r2SCAN gives LaAgAl [P6̄2m, #189] a ΔE_f of -0.40 eV atom⁻¹.

r2SCAN gives LaCuIn [P6̄2m, #189] a ΔE_f of -0.46 eV atom⁻¹.

r2SCAN gives Nb₄Ru₄Ir [I4/mmm, #139] a ΔE_f of -0.29 eV atom⁻¹.

r2SCAN predicts that TaNiRhGa [I4̄m2, #119] has a ΔE_f of -0.49 eV atom⁻¹.

r2SCAN predicts that Pt₂In₃ [P3̄m1, #164] has a ΔE_f of -0.60 eV atom⁻¹.

r2SCAN gives Y3NiPt8 [Cm] a ΔE_f of -0.92 eV atom⁻¹.

r2SCAN gives V₄O₅(AsO₄)₂ [P1, #1] a ΔE_f of -2.13 eV atom⁻¹.

r2SCAN predicts that YbTcRhSi₂ [I4̄m2, #119] has a ΔE_f of -0.88 eV atom⁻¹.

r2SCAN+U predicts that Tutton's salt K₂Fe(SO₄)₂·6H₂O has a ΔE_f of -1.45 eV atom⁻¹.

r2SCAN predicts that TiRhGa₃ [Pm3̄m, #221] has a ΔE_f of -0.54 eV atom⁻¹.

r2SCAN+rVV10 predicts that Sr₃Ag₂O₄Br₂ [I4/mmm, #139] has a ΔE_f of -1.94 eV atom⁻¹.

r2SCAN predicts that Mo₃FeNiN [P2₁3, #198] has a ΔE_f of -0.21 eV atom⁻¹.

r2SCAN predicts that PuNi3-type GdFe₃ [R3̄m, #166] has a ΔE_f of -0.01 eV atom⁻¹. Experimentally, it has a formation enthalpy of -37.2 kJ/mol (298 K, solution calorimetry in molten Al).

r2SCAN+U+rVV10 predicts that FeRu₂(CO)₆Cl₆·2H₂O [P2₁/c, #14] has a ΔE_f of -0.97 eV atom⁻¹.

r2SCAN gives CaLaNi₂ [Amm2, #38] a ΔE_f of -0.17 eV atom⁻¹.

r2SCAN gives Ni₆Ir₂Ga [P1̄, #2] a ΔE_f of -0.07 eV atom⁻¹.

r2SCAN predicts that SrCuIn [P21/m] has a ΔE_f of -0.31 eV atom⁻¹.

r2SCAN predicts that YMg [P4/nmm, #129] has a ΔE_f of -0.04 eV atom⁻¹. Measurements on YMg (Pm-3m) find a formation enthalpy of -25.2 kJ/mol, or -0.1306 eV/atom (powder).

r2SCAN gives Mg₁₇AgZn₁₁ [Cm, #8] a ΔE_f of -0.08 eV atom⁻¹.

r2SCAN predicts that Sr₂NiRh₃Sb₄ [P4̄m2, #115] has a ΔE_f of -0.71 eV atom⁻¹.

r2SCAN+rVV10 gives C9H6Br3F6N3O4S2 [P-1] a ΔE_f of -0.53 eV atom⁻¹.

r2SCAN gives Zr₄Co₂AsP [Pm, #6] a ΔE_f of -0.89 eV atom⁻¹.

r2SCAN+rVV10 gives C₁₂H₆N₂S₄ [P2₁/c, #14] a ΔE_f of 0.13 eV atom⁻¹.

r2SCAN gives Hf₂Ta₄C₃P₃ [C2/c, #15] a ΔE_f of -1.00 eV atom⁻¹.